Calculated properties

Q: What does SevenNet-0 (machine-learned potential) give for CuLaC2O6 (R-3) (remark: without LO-TO splitting)?
A: The highest phonon wavenumber at q = 0 (without LO–TO splitting) is 1357 cm-1.

Task: estimate the SevenNet-l3i5 (machine-learned potential) result for Pb3SnTi2O9 (P4mm) (remark: without LO-TO splitting).
Answer: highest phonon wavenumber at q = 0 (without LO–TO splitting) 884 cm-1

Task: estimate the PBE+D3(BJ) result for 2H-WSSe (P63mc) (+3.6% shear strain between [0001] and [11-20]) (remark: without LO-TO splitting).
Answer: highest phonon wavenumber at q = 0 (without LO–TO splitting) 417 cm-1
In the lab, WSSe (Janus 2H-type monolayer, P3m1) shows a highest zone-centre phonon of 420 cm⁻¹ (monolayer, 298 K, Raman).

Task: estimate the r²SCAN result for CuCd (Pm-3m) (remark: without LO-TO splitting).
Answer: highest phonon wavenumber at q = 0 (without LO–TO splitting) 164 cm-1

Q: What does LDA give for ordered W0.25Mo0.75S2 (Imm2) (remark: without LO-TO splitting)?
A: The highest phonon wavenumber at q = 0 (without LO–TO splitting) is 474 cm-1.

Task: estimate the GGA-PBE result for SnTiO4 (I41md) (remark: without LO-TO splitting).
Answer: highest phonon wavenumber at q = 0 (without LO–TO splitting) 730 cm-1

Task: estimate the PET-OMat-S (machine-learned potential) result for ordered Ta0.5Nb0.5P (Imm2) ((010)-plane biaxial strain: -1%) (remark: without LO-TO splitting).
Answer: highest phonon wavenumber at q = 0 (without LO–TO splitting) 388 cm-1

Q: What does PET-OMat-S (machine-learned potential) give for Sc2O3 (R-3c) (remark: without LO-TO splitting)?
A: The highest phonon wavenumber at q = 0 (without LO–TO splitting) is 623 cm-1.
In experiments on Sc2O3 (Ia-3), the highest zone-centre phonon is 669 cm⁻¹ (powder, Raman).

Task: estimate the PET-OMAD-S+D3(BJ) (machine-learned potential) result for rutile (TiO2) (remark: without LO-TO splitting).
Answer: highest phonon wavenumber at q = 0 (without LO–TO splitting) 799 cm-1
Experimentally, it has a highest zone-centre phonon of 828 cm⁻¹ (300 K, polarised Raman).

Task: estimate the PBE+D3 result for trigonal Te (remark: without LO-TO splitting).
Answer: highest phonon wavenumber at q = 0 (without LO–TO splitting) 128 cm-1
When it is measured, the highest zone-centre phonon is 142 cm⁻¹ (Raman).

Q: What does SevenNet-0 (machine-learned potential) give for Fe3CoNi2 (C2/m) (remark: without LO-TO splitting)?
A: The highest phonon wavenumber at q = 0 (without LO–TO splitting) is 268 cm-1.

Task: estimate the PBE+D3(BJ) result for SnPtS4 (P2/m) (remark: without LO-TO splitting).
Answer: highest phonon wavenumber at q = 0 (without LO–TO splitting) 332 cm-1

Q: What does GGA-PBEsol give for a two-dimensional crystal of Al2BN3 (biaxially strained in plane by +2%) (remark: without LO-TO splitting)?
A: The highest phonon wavenumber at q = 0 (without LO–TO splitting) is 1046 cm-1.

Q: What does SevenNet-0 (machine-learned potential) give for Sc2GaAlO6 (Cm) (remark: without LO-TO splitting)?
A: The highest phonon wavenumber at q = 0 (without LO–TO splitting) is 733 cm-1.

Task: estimate the PET-OMat-S (machine-learned potential) result for RhCo (P-6m2) (+3% biaxial strain in the (0001) plane) (remark: without LO-TO splitting).
Answer: highest phonon wavenumber at q = 0 (without LO–TO splitting) 255 cm-1

Task: estimate the SevenNet-0 (machine-learned potential) result for Hg3GaN (Pm-3m) (remark: without LO-TO splitting).
Answer: highest phonon wavenumber at q = 0 (without LO–TO splitting) 140 cm-1

Task: estimate the GGA-PBEsol result for TiSi2O6 (C2) ((100)-plane biaxial strain: -0.5%) (remark: without LO-TO splitting).
Answer: highest phonon wavenumber at q = 0 (without LO–TO splitting) 1088 cm-1

Task: estimate the GGA-PBE result for HgZnTe2 (P-4m2) (on the lattice of CdZnTe2) (remark: without LO-TO splitting).
Answer: highest phonon wavenumber at q = 0 (without LO–TO splitting) 160 cm-1

Q: What does r²SCAN give for zinc-blende Si0.5Ge0.5 (strained +3.6% in shear between [110] and [001]) (remark: without LO-TO splitting)?
A: The highest phonon wavenumber at q = 0 (without LO–TO splitting) is 422 cm-1.
In experiments on Si0.5Ge0.5 (diamond-type random alloy, Fd-3m), the highest zone-centre phonon is 490 cm⁻¹ (film, 300 K, Raman scattering).

Q: What does GFN1-xTB (tight binding) give for zinc-blende GaAs (F-43m) ((001)-plane biaxial strain: +3%) (remark: without LO-TO splitting)?
A: The highest phonon wavenumber at q = 0 (without LO–TO splitting) is 203 cm-1.
Measurements on unstrained GaAs (F-43m) find a highest zone-centre phonon of 268.2 cm⁻¹ (far-infrared ellipsometry).

Task: estimate the GGA-PBE result for ordered AlP0.5As0.5 (R3m) (remark: without LO-TO splitting).
Answer: highest phonon wavenumber at q = 0 (without LO–TO splitting) 408 cm-1

Task: estimate the optB88-vdW result for PtS (P42/mmc) (remark: without LO-TO splitting).
Answer: highest phonon wavenumber at q = 0 (without LO–TO splitting) 460 cm-1

Q: What does PET-MAD-S 1.6 (machine-learned potential) give for B11 TiAg (P4/nmm) (remark: without LO-TO splitting)?
A: The highest phonon wavenumber at q = 0 (without LO–TO splitting) is 309 cm-1.

Task: estimate the PBE+D3(BJ) result for CaCdBr4 (P2/m) (+1.5% axial strain in the [001] direction) (remark: without LO-TO splitting).
Answer: highest phonon wavenumber at q = 0 (without LO–TO splitting) 224 cm-1

Task: estimate the PET-OMAD-S+D3(BJ) (machine-learned potential) result for WMoS2Te2 (P-6m2) (+1% uniaxial deformation along [0001], cell otherwise fixed) (remark: without LO-TO splitting).
Answer: highest phonon wavenumber at q = 0 (without LO–TO splitting) 425 cm-1

Q: What does PET-MAD-S 1.6 (machine-learned potential) give for ZrTaCN (P4/mmm) (remark: without LO-TO splitting)?
A: The highest phonon wavenumber at q = 0 (without LO–TO splitting) is 562 cm-1.

Task: estimate the GGA-PBE result for L10 FePt (P4/mmm) (+1.6% biaxial strain in the (001) plane) (remark: without LO-TO splitting).
Answer: highest phonon wavenumber at q = 0 (without LO–TO splitting) 222 cm-1

Q: What does LDA give for Y3C2Br (P-3m1) ((0001)-plane biaxial strain: -1.5%) (remark: without LO-TO splitting)?
A: The highest phonon wavenumber at q = 0 (without LO–TO splitting) is 560 cm-1.

Q: What does MACE-MPA-0 (machine-learned potential) give for Na2SnCSbO7 (P21/m) (remark: without LO-TO splitting)?
A: The highest phonon wavenumber at q = 0 (without LO–TO splitting) is 1552 cm-1.

Q: What does PET-OMAD-S (machine-learned potential) give for B2 LaMg ((110)-plane biaxial strain: +0.5%) (remark: without LO-TO splitting)?
A: The highest phonon wavenumber at q = 0 (without LO–TO splitting) is 193 cm-1.

Q: What does optB88-vdW give for CsCl-type FeRh (remark: without LO-TO splitting)?
A: The highest phonon wavenumber at q = 0 (without LO–TO splitting) is 176 cm-1.

Task: estimate the MACE-MPA-0 (machine-learned potential) result for CaCl2-type CaBr2 ((100)-plane biaxial strain: +2.4%) (remark: without LO-TO splitting).
Answer: highest phonon wavenumber at q = 0 (without LO–TO splitting) 189 cm-1